Calculated properties

NaLiO [P4/nmm, tetragonal] by DD-r2SCANH => computed band gap 7.25 eV
KFeO2 [Pnma, orthorhombic] by r2SCAN+U => volume 16.4 Å³ per atom [measured: KFeO2 (Pbca): volume = 15.55 Å³/atom (diffraction)]
CsYZnTe2S [Cmcm, orthorhombic] by r2SCAN => net moment 0.00 μB per atom
D024 ThPd3 by r2SCAN => volume 18.5 Å³ per atom